Calculated properties

Task: estimate the Tersoff (force field) result for c-elemental silicon.
Answer: volume per atom 20.0 Å^3/atom
In experiments on it, the volume is 20.02 Å³/atom (300 K, diffraction).

Task: estimate the PBE result for TiMoAl6 (C2/m).
Answer: volume per atom 15.4 Å^3/atom

Task: estimate the PET-OMat-S (machine-learned potential) result for rock-salt MgSe (Fm-3m).
Answer: volume per atom 20.9 Å^3/atom

Task: estimate the SevenNet-0 (machine-learned potential) result for BiBa4Sb (I4mm, No. 107).
Answer: volume per atom 45.1 Å^3/atom

Task: estimate the MACE-MPA-0 (machine-learned potential) result for MoW2Si6 (C2/m, No. 12).
Answer: volume per atom 13.5 Å^3/atom

Q: What does PBEsol give for 3C-carborundum?
A: The volume per atom is 10.4 Å^3/atom.
Measurements on it find a volume of 10.35 Å³/atom (diffraction).

Task: estimate the PBE+D3 result for In3SrLiP4 (P-43m, No. 215).
Answer: volume per atom 26.5 Å^3/atom

Q: What does MACE-MPA-0 (machine-learned potential) give for ScAl2InN4 (R-3m)?
A: The volume per atom is 10.4 Å^3/atom.

Q: What does PET-OMat-S (machine-learned potential) give for Mg8Si3Ge (Pm-3m, No. 221)?
A: The volume per atom is 21.6 Å^3/atom.

Task: estimate the PBEsol result for In3GaO6 (R3, No. 146).
Answer: volume per atom 11.9 Å^3/atom

Q: What does r2SCAN give for NbTaSc2O8 (C222, No. 21)?
A: The volume per atom is 13.2 Å^3/atom.

Q: What does SevenNet-l3i5 (machine-learned potential) give for TiSnPb2O6 (I4/m, No. 87)?
A: The volume per atom is 13.3 Å^3/atom.

Task: estimate the MACE-MPA-0 (machine-learned potential) result for Hf2PtCu (P4/mmm).
Answer: volume per atom 17.8 Å^3/atom

Task: estimate the PBE result for InB5As6 (Pm, No. 6).
Answer: volume per atom 16.3 Å^3/atom

Task: estimate the GFN1-xTB (tight binding) result for Sn2Si3Ge5 (C2, No. 5).
Answer: volume per atom 24.7 Å^3/atom

Q: What does PBE give for Sn2GeSeTe2 (P3m1)?
A: The volume per atom is 29.7 Å^3/atom.